Within rev-vdW-DF2, Sn6Se2Te3S in C2 is found to have a calculated electronic band gap of 0.00 eV.
Within r2SCAN+rVV10, Ta2Pt in I4/mcm is found to have a calculated electronic band gap of 0.00 eV.
SrCaSn2Te2S2 in P2/m was studied in HSE06 hybrid DFT, where its calculated electronic band gap equals 1.45 eV.
Within PBEsol+DMFT, L12 TaRh3 in Pm-3m (-3.6% uniaxial strain along [110]) is found to have a calculated electronic band gap of 0.00 eV.
SnBr₂I₂ in C2/c was studied in HSE06+D3(BJ), where its calculated electronic band gap equals 3.06 eV.
Within r2SCANh, Sr₂ZrPbO₆ in Pm is found to have a calculated electronic band gap of 2.99 eV.
Within HSE06 hybrid DFT, ordered Cd₀.₇₅Hg₀.₂₅S₀.₅Te₀.₅ in P3m1 (uniaxially strained by +1% along [0001]) is found to have a calculated electronic band gap of 0.18 eV.
Within DFT (PBEsol), PdPtSn₂S₈ in P1̄ is found to have a calculated electronic band gap of 0.54 eV.
InGaAlP3 in Cm was studied in DSH, where its calculated electronic band gap equals 2.36 eV.
Within rSCAN, ZnSiPSb in I2₁2₁2₁ (using the ZnSiPAs cell parameters) is found to have a calculated electronic band gap of 0.58 eV.
AuMg2AlTe4 in I-42m (at 1.5 GPa) was studied in DD-RSH-CAM, where its calculated electronic band gap equals 2.52 eV.
CuAl₃P₂Te₂ in P4̄m2 was studied in HSE06 hybrid DFT, where its calculated electronic band gap equals 1.41 eV.
MgYCo4 in F-43m was studied in HSE12s, where its calculated electronic band gap equals 0.00 eV.
SrO (strontium monoxide) in P6₃/mmc (using the BaO cell parameters) was studied in MGGAC, where its calculated electronic band gap equals 2.96 eV. Measurements on unstrained SrO (phase not stated) find a band gap of 5.7 eV (indirect, approximate).
Within HSE06 hybrid DFT, BaCa₂P₂ in P3̄m1 is found to have a calculated electronic band gap of 2.19 eV.
VPd in P4/nmm was studied in optPBE-vdW, where its calculated electronic band gap equals 0.00 eV.
ordered Ga₀.₂₅Al₀.₇₅N in R3m was studied in HSE06 hybrid DFT, where its calculated electronic band gap equals 4.19 eV. Measurements on Ga0.25Al0.75N (alloy, P63mc) find a band gap of 5.2 eV (film, doped, 295 K, photoluminescence).
Rb2CrCl4 in I4/mmm was studied in HSE06 hybrid DFT (remark: doubtful), where its calculated electronic band gap equals 1.23 eV.
MgScNO in P4/mmm (at 6 gigapascals) was studied in mBJ, where its calculated electronic band gap equals 1.90 eV.
Within HSE06 hybrid DFT, ordered Ba₀.₂₅Ca₀.₇₅O in Cmmm is found to have a calculated electronic band gap of 4.29 eV.
Within HISS, AgAu₂TeSe₃Br in Cm is found to have a calculated electronic band gap of 1.93 eV.
ordered SrGa₁.₅Al₂.₅ in P4̄m2 was studied in optB88-vdW, where its calculated electronic band gap equals 0.00 eV.
Mg4IrCuIn2 in P-6m2 was studied in DFT-LDA, where its calculated electronic band gap equals 0.00 eV.
Within HSE12s, rutile-type zirconium(IV) oxide ((001)-plane biaxial strain: +3%, cell clamped out of plane) is found to have a calculated electronic band gap of 5.30 eV. Experiment gives unstrained ZrO2 (phase not stated) a band gap of 5.8 eV (indirect).
BaMn₂NAs in I4mm was studied in M06-SX, where its calculated electronic band gap equals 0.00 eV.
wolframite-type ScNbO4 in P2/c (+3% biaxial strain in the (001) plane) was studied in optB86b-vdW, where its calculated electronic band gap equals 3.49 eV. Experiment gives ScNbO4 (P2/c) an optical gap of 4.8 eV (from a fit with excitons, not a Tauc plot, at room temperature, by diffuse reflectance, on a powder).
IrIn₆ in P4/mmm ((110) biaxial strain, ε = -3%) was studied in HISS, where its calculated electronic band gap equals 0.00 eV.
Within HSE12s, CaCdCu₄O₆ in Pmm2 ((100) biaxial strain, ε = +1.5%) is found to have a calculated electronic band gap of 0.00 eV.
Within DFT (PBEsol), Cs₂NaGaBr₆ in Fm3̄m is found to have a calculated electronic band gap of 1.50 eV.
α-dilithium oxide (uniaxial ε_[111] = +4.5%, ε⊥ = 0) was studied in GW (G0W0 from PBE), where its calculated electronic band gap equals 7.16 eV. Measurements on unstrained Li2O (Fm-3m) find a band gap of 8.0 eV (single crystal).
BiPO4 in Cmcm (at 8 GPa) was studied in r2SCAN+D4, where its calculated electronic band gap equals 4.47 eV. Experiment gives BiPO4 (P21/c) at ambient pressure a band gap of 3.92 eV (powder, diffuse reflectance).
Hf₂Nb₂N₃ in I4/mmm was studied in DFT-LDA, where its calculated electronic band gap equals 0.00 eV.